First-principles data

Calculations on PtRhTe₄ (P2/m) with r2SCAN+rVV10 yield a unscreened plasma energy of free electrons of 4.41 eV, a least unscreened plasma energy over polarisations of 3.53 eV, a lowest plasmon of 18.96 eV, a plasmonic quality −ε1/ε2 at 633 nm of 0.00, a sunlight absorbed by an opaque piece of 41 % and a daylight through a 10 nm film of 18 %.
With r2SCAN, we obtain for Sr₄NiFe₃O₁₂ (Im-3m) a mean spins with what they induce (Fe) of 3.99 μB.
With r2SCAN, we obtain for Sc₂Mg₂CuAu₂Zn (P-4m2) an interband ε2 (3 eV) of 9.2 and an interband ε2 (5 eV) of 7.7.
Calculations on KLiCa₂Cl₆ (R3) with r2SCAN+rVV10 yield a distance to the next valence band of 0.00 eV.
With r2SCAN+U, we obtain for CsFe(SO4)2 (P-3m1) an energy above hull of 28 meV/atom and a density of 3.22 g/cm³.
With HSE06, we obtain for Fr₂RbPbF₆ (Fm-3m) a computed least direct gap of 1.53 eV and a computed band gap with spin-orbit coupling of 1.43 eV.
Calculations on SrLaAgTe₃ (P2₁/m) with r2SCAN+rVV10 yield an elastic constant (C44) of 15.9 GPa, an elastic constant (C55) of 14.9 GPa, an elastic constant (C66) of 31.5 GPa, an elastic constant (C15) of -2.9 GPa, an elastic constant (C25) of -0.9 GPa and an elastic constant (C35) of -1.5 GPa.
With r2SCAN, we obtain for RbCaScF6 (Imma) an electron mass (along a) of 0.64 m_e, an electron mass (along b) of 0.66 m_e and an electron mass (along c) of 0.67 m_e.
Calculations on C₂H₈CoMoN₂O₄ (P2₁/c) with r2SCAN+rVV10 yield a nearest neighbours (N–H) of 1.01 Å, a nearest neighbours (H–C) of 1.09 Å, a nearest neighbours (Mo–O) of 1.74 Å and a nearest neighbours (Co–O) of 2.03 Å.
Calculations on Sc₂Zn₆Si₃ (P-62m) with r2SCAN yield a unscreened plasma energy of free electrons of 2.24 eV, a least unscreened plasma energy over polarisations of 2.12 eV, a lowest plasmon of 14.90 eV, a sunlight absorbed by an opaque piece of 43 %, a daylight through a 10 nm film of 12 % and a width of hyperbolic range of 0.00 eV.
With r2SCAN+rVV10, we obtain for SmYbSe3 (Cmcm) a mean interband ε2 from 800 to 2500 nm of 5.6.
Calculations on Cu₂Al₂Se₃S (C2) with r2SCAN shifted to the HSE06 gap yield a refractive index at 589 nm (at 11° from a) of 2.63, a refractive index at 589 nm (along b) of 2.65 and a refractive index at 589 nm (at 37° from c) of 2.67.
With r2SCAN, we obtain for La2Rh3PtGe4 (P-4m2) a states at the Fermi level of 0.54 per eV per atom.
With r2SCAN+rVV10 shifted to the HSE06 gap, we obtain for C₁₅H₁₀BrClO₃ (P-1) a refractive index at 589 nm (at 42° from c) of 1.70, a refractive index at 589 nm (at 48° from c) of 1.76 and a refractive index at 589 nm (at 37° from a) of 2.05.
Calculations on CsUPuO₆ (Imma) with r2SCAN yield an electron density of states mass of 13 m_e, an effective density of conduction states at 300 K of 1.2e+21 per cm³, a distance to the next conduction band of its spin of 0.00 eV, a distance to the conduction bottom of the other spin of 0.32 eV, a hole mass of 5.6 m_e and a hole density of states mass of 5.3 m_e.
With r2SCAN+rVV10, we obtain for C3H4N4O (P21/c) a mean Bader charge (C) of 1.24 e, a mean Bader charge (H) of 0.43 e, a mean Bader charge (O) of -1.26 e and a mean Bader charge (N) of -1.04 e.
With r2SCAN+rVV10, we obtain for RbInI₄ (R3c) a volume of 45.5 Å³ per atom. As measured, RbInI4 (R3c) has a volume of 47.20 Å³/atom (diffraction).
With r2SCAN+rVV10, we obtain for SrNiSb (C2/m) a mean Bader charge (Sr) of 1.38 e, a mean Bader charge (Ni) of -0.45 e and a mean Bader charge (Sb) of -0.93 e.
With r2SCAN, we obtain for Li₄PbPdO₆ (C2) an electron density of states mass of 2.6 m_e, an effective density of conduction states at 300 K of 1.1e+20 per cm³, a distance to the next conduction band of 0.31 eV, a hole mass of 2.8 m_e, a hole density of states mass of 6.9 m_e and an effective density of valence states at 300 K of 4.5e+20 per cm³.
With r2SCAN, we obtain for La₄CO₂S (P2/m) a volume of 20.1 Å³ per atom.
Calculations on Y2Mo3O12 (Pba2) with r2SCAN yield a mean Bader charge (Y) of 2.35 e, a mean Bader charge (Mo) of 2.76 e and a mean Bader charge (O) of -1.08 e.
With r2SCAN, we obtain for ScCr₄Al₈ (I4/mmm) a mean Bader charge (Sc) of 1.54 e, a mean Bader charge (Cr) of -0.64 e and a mean Bader charge (Al) of 0.13 e.
Calculations on Hf₄InN (P2/m) with r2SCAN yield a quadrupole coupling size (N) of 0.947 MHz and a highest NQR line (N) of 0.788 MHz.
Calculations on MnPtCuZn (F-43m) with r2SCAN yield a unscreened plasma energy of free electrons of 4.70 eV, a lowest plasmon of 13.82 eV, a plasmonic quality −ε1/ε2 at 633 nm of 0.15, a sunlight absorbed by an opaque piece of 37 %, a daylight through a 10 nm film of 21 % and a mean interband ε2 from 800 to 2500 nm of 39.